Computed values

Crystal; Symmetry; Case; Functional; Remark; Result; measured
SrCa8Pd6; R-3; -; HSE; -; computed band gap 0.00 eV; -
rhombohedral MnGa; R-3m; -; r²SCAN; -; "lattice constant a 12.68 Å; lattice constant c 7.973 Å"; a = 12.605, c = 8.042 Å (single crystal, single-crystal X-ray diffraction)
rhombohedral RbLaS2 (11-20); R-3m; 8.5 Å film; HSE; -; computed smallest direct gap 3.483 eV; -
tetragonal CaLaBi6; P4/mmm; neutral missing bismuth atom (next to 8 Bi, 2 Ca and 2 La), 32-atom cell; r²SCAN+D3(BJ); doubtful; density of states within about 0.4 eV of the Fermi level 0.552 states/eV per atom; -